Computed values

Formula; Space group; Case; Theory; Remark; Result; experimental value
(10-11)-oriented Ta₆Zn₇ surface; R-3m, No. 166; 4.3 Å thick layer; PBEsol; -; surface formation energy 2.4 J m⁻²; -
Co₆NbTa₆; R-3m, No. 166; -; r2SCAN; -; volume per atom 14 Å³ per atom; -
Hf6ZrCN6; Cm; S substituting for N (site 2 of 6), 1 in 18; r²SCAN+SOC; doubtful: it includes the strain energy of another functional's geometry; ΔE_sub 2.6 eV; -
HfMgNi₄; F-43m, No. 216; neutral Ni vacancy (VNi), pure-element reservoirs, 24-atom supercell; mBEEF; doubtful: it includes the strain energy of another functional's geometry; formation energy E_f 2.1 eV; -
EuKS₄Si; P2₁/m, No. 11; Sb substitutional on Si (SbSi), site fraction 1/4; HSE06; doubtful: the run may have ended in a false, metastable or unconverged electronic or spin state; "DOS near EF (about ±0.4 eV) 0.193 states/eV per atom; spin polarization near the Fermi level 99.64 %"; -
B4P2AsSb; R3m; (11-20) surface, 8.4 Å film; r2SCAN; -; "nearest-neighbor distance averaged over all atoms 1.995 Å; separation of the film's two opposite outermost atomic planes 7.912 Å; shortest nearest-neighbor distance 1.905 Å"; -
CaCo2Si2N; I4/mmm; -; PBEsol+DMFT; -; "largest local d moment surviving at long times in the paramagnet 0.133 μ_B; max. d-shell μ_inst 1.339 μ_B"; -
Al₃Ge₂Sc₃Zn; P31m, No. 157; -; HSE06; -; DOS near EF (about ±0.4 eV) 0.348 states/eV per atom; -
AsAuO₄; C2/c, No. 15; -; r²SCAN+D3(BJ); -; E_f -0.8 eV/atom; -
BeSiTe₄Tl₂; -; slab model of the (100) surface, thickness t ≈ 8 Å (ordered-cell indices); r2SCAN; -; E_vac − E_VBM 5.5 eV; -
Ti2HfCN2; P-3m1; -; optB88-vdW; -; DOS near EF (about ±0.4 eV) 0.343 states/eV per atom; -
CdPb₂Te₃; Immm, No. 71; neutral Cd vacancy (VCd), pure-element reservoirs, 30-atom supercell; r2SCAN; -; formation energy E_f 1.7 eV; -
O₃Rb₂Sn₂; R-3m, No. 166; neutral O vacancy (VO), supercell of 28 atoms; PBE0@PBE; -; "computed widest gap in the density of states around EF 1.630 eV; computed energy of the lowest unoccupied state relative to the highest occupied state 1.630 eV"; -
(1 0 0)-oriented AgO₄PZn surface; I-4, No. 82; 5.1 Å thick layer; SevenNet-0 (machine-learned potential); -; surface formation energy 0.5 J m⁻²; -
BiSb₂Te₃; P-3m1, No. 164; I substitutional on Te (ITe) (next to 3 Sb), site fraction 1/18; r²SCAN+rVV10; -; computed energy of the lowest unoccupied state relative to the highest occupied state 0.000 eV; -
B2 AlRu; Pm-3m, No. 221; Bi substitutional on Ru (BiRu), site fraction 1/16; PBEsol; -; DOS near EF (about ±0.4 eV) 0.620 states/eV per atom; -
AgLa₂Y; C2/m, No. 12; neutral Ag vacancy (VAg), pure-element reservoirs, 32-atom supercell; PET-OMAD-S (machine-learned potential); -; formation energy E_f 1.1 eV; -
O₂W; Fm-3m, No. 225; In substitutional on W (InW), site fraction 1/8; r2SCAN; -; DOS near EF (about ±0.4 eV) 1.061 states/eV per atom; -
(11-20)-oriented rhombohedral BaBiO₃ surface; R-3, No. 148; 6.2 Å thick layer; HSEsol; -; conduction band minimum below the vacuum level 3.9 eV; -
(0 1 0)-oriented F₃InTl surface; C2/m, No. 12; 8.7 Å thick layer; r2SCAN; -; conduction band minimum below the vacuum level 3.1 eV; -
BiS₂Sb₃Te₄; Pm, No. 6; -; rev-vdW-DF2; doubtful: the gap is so narrow that the bands may be inverted; hole effective mass mh* harmonically averaged over directions 0.167 m_0; -
La2ZnTiO6; P21/c; S substituting for O (site 3 of 3), 1 in 24; r²SCAN50; -; "computed widest gap in the density of states around EF 7.558 eV; computed energy of the lowest unoccupied state relative to the highest occupied state 7.558 eV"; undoped La2ZnTiO6 (P21/c): band gap 3.9 eV (powder, diffuse reflectance)
(1 1 0)-oriented GaPdY₂ surface; P4/mmm, No. 123; 9.9 Å thick layer; WC; doubtful; DOS near EF (about ±0.2 eV) 0.683 states/eV per atom; -
Heusler Au₂GdIn; -; -; MS-PBEl; -; "DOS near EF (about ±0.2 eV) 0.394 states/eV per atom; mean Fermi velocity ⟨vF⟩ 8.843 10⁵ m/s; spin polarization near the Fermi level -21.26 %; maximum spin magnetic moment on a single atom 6.888 μ_B"; -
F₆MoSr; P312, No. 149; neutral interstitial F (Fᵢ), supercell of 24 atoms; PBE0; -; "computed widest gap in the density of states around EF 2.192 eV; computed energy of the lowest unoccupied state relative to the highest occupied state 1.250 eV; M_tot per cell 5 μ_B; maximum spin magnetic moment on a single atom 1.263 μ_B"; -
rock salt AsIn; -; Se substitutional on As (SeAs), site fraction 1/16; PBEsol; doubtful; DOS near EF (about ±0.4 eV) 0.524 states/eV per atom; -
C₂InSnY₄; P-6m2, No. 187; Ge substitutional on In (GeIn), site fraction 1/4; r2SCAN; doubtful; ΔE_sub -0.3 eV; -
As₄Ga₄HgS; Cm, No. 8; neutral Ga vacancy (VGa) (site 3 of 4), pure-element reservoirs, 30-atom supercell; PBEsol+D3(BJ); doubtful: it includes the strain energy of another functional's geometry; formation energy E_f 3.4 eV; -
H₂S₂SeTh₂; R-3m, No. 166; 2D sheet, 3 monolayers; LDA; -; hole effective mass mh* harmonically averaged over directions 0.946 m_0; -
AgIn₃P₂Te₂; P-4m2, No. 115; -; r²SCAN+rVV10; -; E_f -0.3 eV/atom; -
(1 1 0)-oriented B₂CrW surface; I4₁md, No. 109; 5.3 Å thick layer; HISS; -; DOS near EF (about ±0.4 eV) 0.281 states/eV per atom; -
Ba₄Bi₂O; P2₁/m, No. 11; neutral Bi vacancy (VBi) (8-fold site), supercell of 28 atoms; PBEsol; doubtful: the moment doesn't fit the electron count, so bands are partly filled on this k-mesh; "M_tot per cell 0.750 μ_B; maximum spin magnetic moment on a single atom 0.015 μ_B"; -